Calculations on Sr<sub>2</sub>Cu<sub>2</sub>CoO<sub>2</sub>Se<sub>2</sub> in I4/mmm, tetragonal with SevenNet-0 (machine-learned potential) yield a volume of 17.1 Å³ per atom. Measurements on Sr2Cu2CoO2Se2 (I4/mmm) find a volume of 16.72 Å³/atom (298 K, diffraction).
With DFT (PBEsol), we obtain for Hf4Pd2Ag3Au3 in I4mm a volume of 17.5 Å³ per atom.
With SevenNet-0+D3(BJ) (machine-learned potential), we obtain for Hf<sub>2</sub>SnSSe<sub>5</sub> in Cm, monoclinic a volume of 23.9 Å³ per atom.
With r2SCAN+D3(BJ), we obtain for AlInGa6Te4Se4 in P1 a volume of 28.2 Å³ per atom.
With r2SCAN meta-GGA, we obtain for IrSbTe in P213 a volume of 22.3 Å³ per atom.
Calculations on La3Pt2NiSn3 in P-62m with PET-OMat-S (machine-learned potential) yield a volume of 23.6 Å³ per atom.
With HSE06 hybrid DFT, we obtain for Ti<sub>4</sub>CuNi intermetallic in P4/mmm, tetragonal a volume of 14.9 Å³ per atom.
Calculations on Pb4SnSe4Te in Cm with MACE-MPA-0 (machine-learned potential) yield a volume of 30.7 Å³ per atom.
With SevenNet-l3i5 (machine-learned potential), we obtain for SrCuAs in P4/nmm a volume of 22.3 Å³ per atom.
Calculations on Cu<sub>4</sub>In<sub>4</sub>Se<sub>5</sub>S<sub>3</sub> in Imm2, orthorhombic with optPBE-vdW yield a volume of 24.4 Å³ per atom.
Calculations on MnFe<sub>2</sub>Ga intermetallic in Immm, orthorhombic with r2SCAN meta-GGA yield a volume of 12.8 Å³ per atom.
With r2SCAN+SOC, we obtain for BaPd<sub>2</sub>Au intermetallic in R-3m, rhombohedral a volume of 24.6 Å³ per atom.
With DFT (PBEsol), we obtain for SnSi5C2 in Pmm2 a volume of 14.5 Å³ per atom.
Calculations on SrAg<sub>2</sub>SeTe in P3m1, trigonal with MACE-MPA-0 (machine-learned potential) yield a volume of 27.6 Å³ per atom.
Calculations on MnPd<sub>5</sub>Ni<sub>6</sub> intermetallic in Pmm2, orthorhombic with DFT (PBEsol) yield a volume of 12.5 Å³ per atom.
Calculations on AgAlSe2 in P3m1 with HSE06 hybrid DFT yield a volume of 21.4 Å³ per atom. In experiments on AgAlSe2 (I-42d), the volume is 23.83 Å³/atom (diffraction).